Simulation summary

[r2SCAN meta-GGA] monoclinic Hf2Te (C2/m, no. 12): heat of formation = -0.6 eV/atom
[r2SCAN+D4] monoclinic Nb4Ti2N3Cl6 (C2/m, no. 12), (001) face: vacuum work function = 4.2 eV
[r2SCAN meta-GGA] La3Pd4Sb4 (Immm): volume = 25 A^3/atom
[r2SCAN meta-GGA] tetragonal BiRh3Mn2 (P4/nmm, no. 129): bulk elastic modulus = 166 GPa
[r2SCAN meta-GGA] orthorhombic Ca9As2Se6 (Cmcm, no. 63): D_calc = 3.52 g/cc, E_hull (compound itself excluded from the hull) = 42 meV atom⁻¹, E_coh = 4.34 eV/atom
[r2SCAN+rVV10] orthorhombic W3Te2Se4 (Cmcm, no. 63): G = 34 GPa, Young modulus = 81 GPa
[r2SCAN meta-GGA] trigonal Ti8C7 (P-3m1, no. 164): D_calc = 4.79 g/cc, E_hull (compound itself excluded from the hull) = 61 meV atom⁻¹, E_coh = 6.98 eV/atom, DOS at E_F = 0.19 per eV per atom
[HSE06 hybrid DFT] monoclinic Be2CdMgTe4 (Pc, no. 7): computed band gap E_g = 2.8 eV
[HSE06 hybrid DFT] 2H-copper aluminum dioxide: volume = 10 A^3/atom; vs experiment: volume = 9.99 Å³/atom (diffraction)
[r2SCAN+U] triclinic V15Mg7LiAsO32 (P1, no. 1): volume = 11 A^3/atom
[r2SCAN+U] monoclinic Sc3FeNiLi3O8 (P2, no. 3): volume = 10 A^3/atom
[r2SCAN meta-GGA] tetragonal SnIr2Zr2Te (P-4m2, no. 115): heat of formation = -1.0 eV/atom
[r2SCAN+U] triclinic CuGd3O6 (P-1, no. 2): bulk elastic modulus = 137 GPa
[r2SCAN meta-GGA] rhombohedral TlIn5Hf2B8O24 (R-3, no. 148), (0001) face: ionization potential (IP) = 6.5 eV
[r2SCAN meta-GGA] orthorhombic Al2CuPN4 (Pmn2_1, no. 31), (110) face: ionization potential (IP) = 4.7 eV
[r2SCANh] triclinic ReTa6La4Rb4SbO28 (P1, no. 1): volume = 15 A^3/atom